DFT results

MACE-MPA-0 (machine-learned potential) run on K₅PtAuO₂ in P4/mmm, #123 finished: elastic constant C44 = 7.54 GPa, Poisson's ratio (Hill average) = 0.270
AM05 run on Sc2HfGe2 in P4/mbm, (100) surface, 10.7 Å film finished: work function = 3.1 eV
r²SCAN run on HfSeTe, neutral vacancy on the Hf sublattice (next to 3 Se and 3 Te) in a sheet, periodic cell with 27 atoms finished: height between the outermost atoms = 3.983 Å, mean outward shift of the defect site's first shell of neighbours = 0.179 Å, largest shift of a host atom = 0.780 Å
r²SCAN run on In2AlSb3 in Cmc21, Zn substituting for Al, 1 in 4 (remark: doubtful: it includes the strain energy of another functional's geometry) finished: substitution energy = 0.1 eV
LDA run on TiIrCo2 in P4/mmm, Zr substituting for Ti, 1 in 8 finished: density of states within about 0.4 eV of the Fermi level = 1.244 states/eV per atom
rVV10 run on NbSn₂S₄Se₂ in C2/m, #12, atomically thin sheet, 3L finished: density of states within about 0.2 eV of the Fermi level = 0.260 states/eV per atom
HSE06 run on ordered BaSe₀.₆S₀.₂Te₀.₂ in Imm2, #44 finished: volume = 37 Å³/atom
EV93 run on (010)-oriented ordered Ga₀.₅Al₀.₅N surface in Pna2₁, #33, 9.4 Å thin film finished: theoretical smallest direct gap = 2.623 eV
r²SCAN run on (112̄0)-oriented Nb₃CrAl₂C₂ surface in P3m1, #156, 4.6 Å thin film finished: surface energy = 2.5 J/m2
LDA run on Hg2MnTcF12 in C2/m finished: density of states within about 0.4 eV of the Fermi level = 0.543 states/eV per atom, spin polarisation near the Fermi level = -5.00 %, largest spin moment on one atom = 2.628 μB
WC run on LiMnBO3 in P-6, Pb substituting for Li, 1 in 6 (remark: not the ground state; doubtful: it includes the strain energy of another functional's geometry) finished: substitution energy = 5.0 eV
LAK run on Sr2OPo in P4/nmm, neutral Sr vacancy (10-fold site), 32-atom cell, from the pure elements (remark: doubtful: it includes the strain energy of another functional's geometry) finished: formation energy = 5.5 eV
HSE06 run on Cd₂ZnSeTe₂ in I4̄m2, #119 finished: theoretical band gap = 1.5 eV
TM run on (101̄0)-oriented ZrNb₂CN₂ surface in P3̄m1, #164, 10.9 Å thin film (remark: doubtful: it includes the strain energy of another functional's geometry) finished: surface energy = 2.7 J/m2
GGA-PBEsol run on B1 ScN, Lu substitutional on Sc, 1 of 16 replaced finished: substitution energy = 0.5 eV
r2SCAN+D3(BJ)-ATM run on (110)-oriented RhAg₃Zn₄ surface in P4/mmm, #123, 8.6 Å thin film (remark: doubtful) finished: density of states within about 0.2 eV of the Fermi level = 0.408 states/eV per atom
PBEsol+DMFT run on ScRhCoSi₂ in I4̄m2, #119, neutral Si-on-Co antisite, periodic cell with 25 atoms finished: largest lasting moment of a d shell in the paramagnet = 0.169 μB, largest instantaneous moment of a d shell = 1.375 μB
r2SCAN+SOC run on (010)-oriented Ba₅SnS₆ surface in C2/m, #12, 19.9 Å thin film (remark: doubtful: it includes the strain energy of another functional's geometry) finished: surface energy = 0.6 J/m2
GGA-PBEsol run on Ca₂ZnN₂ in I4/mmm, #139 finished: volume = 16 Å³/atom; vs experiment: volume = 16.26 Å³/atom (diffraction)
MACE-MPA-0 (machine-learned potential) run on Ni3Si in Pm-3m, Cr substituting for Ni, 1 in 24 finished: substitution energy = 0.8 eV
LDA run on TiSnSSe₃ in Pm, #6, atomically thin sheet, layer count 1 (remark: doubtful) finished: work function = 6.0 eV
r2SCAN+SOC run on Rb₂TcCl₆ in Fm3̄m, #225 finished: density of states within about 0.4 eV of the Fermi level = 0.844 states/eV per atom
r²SCAN run on CdHg3SSe3 in Amm2 finished: mean distance from Hg to its 4 nearest neighbours = 2.656 Å
GGA-PBEsol run on Hf₆Sb₂As, thin film exposing the (101̄0) face, around 13 Å in thickness, indices relative to the ordered structure's axes, outermost Hf exchanged for Nb finished: work function = 4.1 eV